Computed values

When a gold-on-zinc substitution (AuZn) in monoclinic ordered Mg0.75Zn0.25O (C2/m) (1 in 4) is calculated with PBEsol, the ΔE_sub is 4.79 eV.
When a fluorine-on-oxygen substitution (FO) (next to 1 Hf and 2 Ti) in orthorhombic ordered Hf1.5Ti1.5N2O3 (Amm2) (1 in 18) is calculated with r2SCAN, the computed width of the largest electronic gap close to E_F is 2.360 eV and the computed energy gap between occupied and unoccupied states is 0.000 eV.
When the (010) surface plane of orthorhombic O5V2 (Pmmn) (5.8 Å film) is calculated with PBEsol, the surface formation energy is 0.69 J m-2.
When the (11-20) surface plane of hexagonal AlAu2Sn (P-6m2) (4.1 Å film) is calculated with PBEsol, the electronic density of states near the Fermi level (within about 0.2 eV) is 0.406 states/eV per atom.
We ran PBE on the (110) surface plane of zircon-type HfO4Si (7.0 Å film) and found that its average nearest-neighbour interatomic distance is 1.731 Å, its slab thickness between the outermost nuclei is 6.572 Å and its shortest interatomic distance is 1.637 Å.
When a boron-on-silicon substitution (BSi) (site 2 of 2) in monoclinic ordered Ge1.5Si1.5N4 (C2) (1 in 6) is calculated with PBE (remark: doubtful: it includes the strain energy of another functional's geometry), the ΔE_sub is 2.66 eV.
We ran SevenNet-l3i5 (machine-learned potential) on YNbO4 (P2/c) and found that its atomic volume is 12.7 A^3/atom. As measured, YNbO4 (C2/c) has a volume of 12.22 Å³/atom (diffraction).
When the (10-10) surface plane of 2H-CGe (16.9 Å film, hydrogen-capped) is calculated with revPBE+D3(BJ), the ionization potential (IP) is 4.27 eV.
We ran PBE on the (010) surface plane of monoclinic ordered PtGe0.5Si0.5 (P2_1/m) (5.5 Å film) (remark: doubtful: it includes the strain energy of another functional's geometry) and found that its surface formation energy is 1.26 J m-2.
When a sheet of MoSSe (P63mc) (2 layers) is calculated with r2SCAN, the computed bandgap is 0.94 eV. In experiments on MoSSe (P3m1), the optical gap is 1.78 eV (film, 1 layer, 0 K, photoluminescence of the neutral exciton).
When a neutral antimony antisite on the arsenic site (SbAs) in orthorhombic AsGaIn2Sb2 (Pmn2_1) (24-atom cell, from the pure elements) is calculated with PET-OMat-S (machine-learned potential), the E_f is 0.31 eV.
When rhombohedral AgAuSSe (R3m) is calculated with LDA, the ΔH_f is 0.11 eV/atom.
We ran PBE on a neutral tungsten antisite on the tellurium site (WTe) in hexagonal ordered W0.5Mo0.5STe (P-6m2) (24-atom cell) (remark: doubtful) and found that its total magnetic moment per cell is 0.225 μ_B and its largest local spin magnetic moment μ_spin is 0.052 μ_B.
We ran LDA on rhombohedral CdCl2 (R-3m) (remark: doubtful) and found that its harmonic mean of the directional hole effective masses is 1.244 mₑ.
When a sheet of SnGeBr2I2 (P2/m) (1 layer) is calculated with r2SCAN+rVV10, the CBM depth below vacuum is 4.09 eV.
We ran PBE on the (10-10) surface of AgNiSn2 (P-3m1) (3.6 Å film) (remark: doubtful: the k-mesh, or the interpolation on it, may be too coarse) and found that its electronic density of states near the Fermi level (within about 0.2 eV) is 0.673 states/eV per atom.
We ran PBE on the (110) surface of GeSe2 (I-42d) (12.9 Å film) and found that its average nearest-neighbour interatomic distance is 2.346 Å, its slab thickness between the outermost nuclei is 12.94 Å and its shortest interatomic distance is 2.179 Å.
We ran r2SCAN on SrCaF4 (P4/mmm) and found that its C44 is 31.91 GPa.
We ran PBEsol on a neutral cadmium-site vacancy (VCd) in cubic CdPt3 (Pm-3m) (32-atom cell) and found that its electronic density of states near the Fermi level (within about 0.4 eV) is 0.820 states/eV per atom.
When rhombohedral AsBrCuZn (R3m) is calculated with PBE+D3(BJ), the atomic volume is 22.5 A^3/atom.
When a neutral P vacancy (site 3 of 3) in Ta2Nb2AsP3 (Cm) (24-atom cell, from the pure elements) is calculated with r2SCAN, the E_f is 4.62 eV.
We ran PBEsol on a platinum-on-nickel substitution (PtNi) in CdI2-type NiTe2 (1 in 9) and found that its electronic density of states near the Fermi level (within about 0.4 eV) is 0.511 states/eV per atom.
When the (11-20) surface plane of hexagonal Al2CO (P-6m2) (3.5 Å film) is calculated with r2SCAN, the surface formation energy is 1.27 J m-2.
We ran SevenNet-l3i5 (machine-learned potential) on Ba2ZrHfO6 (P4/mmm) and found that its atomic volume is 15.1 A^3/atom.
We ran r2SCAN+D3(BJ) on an atomically thin sheet of monoclinic In6SSe3Te2 (Cm) (2 layers) and found that its ionization potential (IP) is 5.69 eV.
We ran MACE-MPA-0 (machine-learned potential) on ZnSiO3 (C2/m) and found that its Voigt–Reuss–Hill shear modulus is 53.57 GPa and its E_Hill is 145.1 GPa.
When tetragonal CoIn2Ni (P4/mmm) is calculated with LDA, the electronic density of states near the Fermi level (within about 0.4 eV) is 0.648 states/eV per atom, the spin polarization around the Fermi energy is -6.05 %, the Voigt–Reuss–Hill shear modulus is 49.27 GPa, the E_Hill is 134.0 GPa, the C11 is 194.0 GPa and the C12 is 129.5 GPa.
When As substituting for Te in a sheet of TiPtSe3Te (25% As) is calculated with PBEsol (remark: doubtful), the workfunction is 4.74 eV.
We ran PBE on a silicon-on-arsenic substitution (SiAs) (site 3 of 5) in trigonal Al3As5Ga3Sb (P3m1) (1 in 15) (remark: doubtful) and found that its ΔE_sub is 1.18 eV.
When TiWC (P3m1) is calculated with PET-OMAD-S (machine-learned potential), the lowest optical phonon frequency at Γ (imaginary shown as negative) is 177.0 1/cm.
We ran PBEsol on tetragonal As2CuY (P4/nmm) and found that its electronic density of states near the Fermi level (within about 0.4 eV) is 0.248 states/eV per atom.
When the (110) surface plane of B2 CoFe (11.9 Å film) is calculated with vdW-DF, the workfunction is 4.44 eV.